[HSE06@PBE] WSTe in R3m: theoretical VBM–CBM gap = 0.98 eV
[DFT (r2SCAN)] MgMnGe in P4/nmm: unit-cell edge length a = 4.020 Å, c lattice constant = 6.526 Å, theoretical density = 4.783 g/cm3, average nearest-neighbour interatomic distance = 2.625 Å, average bond length from Ge to its 4 closest atoms = 2.568 Å; vs measured: a = 3.949 Å (powder, neutron diffraction at low temperature)
[AM05] CdHg2ZnTe4 in Pm (remark: doubtful: it includes the strain energy of another functional's geometry): formation energy per atom = -0.28 eV/atom
[DFT-LDA] RbHg2InSe4 in I222 (remark: doubtful): harmonic mean of the directional hole effective masses = 3.037 m₀
[DFT (r2SCAN)] TiMoSi2C4 in P3m1, at 16 GPa: atomic volume = 10.9 Å3/atom
[DFT (r2SCAN)] La2Rh4CoNiB2 in I4/mmm (remark: without LO-TO splitting): highest phonon wavenumber at q = 0 (without LO–TO splitting) = 596 cm^-1
[hybrid DFT (HSE06)] Mg4AuCu3 in P4/mmm: theoretical VBM–CBM gap = 0.00 eV
[PBEsol+SOC] YPdHgGe2 in I-4m2 (remark: doubtful: it includes the strain energy of another functional's geometry): formation energy per atom = -0.53 eV/atom
[DFT (r2SCAN)] Ta2RuAl3 in R-3m: electron-phonon resistivity at 300 K = 52.3 μΩ-cm
[hybrid DFT (HSE06)] Cd2Ge2AsP3 in C2: atomic volume = 23.2 Å3/atom
[DFT (PBEsol)] Te2As2S in R-3m: electron effective mass m* = 0.09 m₀
[DFT (r2SCAN)] Sc2InAl3N6 in Pm: atomic volume = 10.0 Å3/atom
[r²SCAN+rVV10] beryllium sulfide (BeS) in P6_3/mmc: formation energy per atom = -0.73 eV/atom; vs measured: BeS (sphalerite, F-43m): formation enthalpy = -56.1 kcal/mol (powder)
[DFT (r2SCAN)] ScAl2Si in I4/mmm (remark: without LO-TO splitting): highest phonon wavenumber at q = 0 (without LO–TO splitting) = 354 cm^-1
[r²SCANh] Li3BrICl in Cc, +1.5% biaxial strain in the (100) plane: theoretical direct band gap = 5.638 eV
[DFT (PBEsol)] AuAgCu in I4mm: lowest optical phonon frequency at Γ (imaginary shown as negative) = 94.70 cm^-1, phonon-induced electrical resistivity parallel to the basal plane at 300 K = 2.800 μΩ-cm, 300 K lattice-scattering resistivity along c = 3.216 μΩ-cm, λ = 0.177, mean free path of electrons at 300 K = 30.36 nm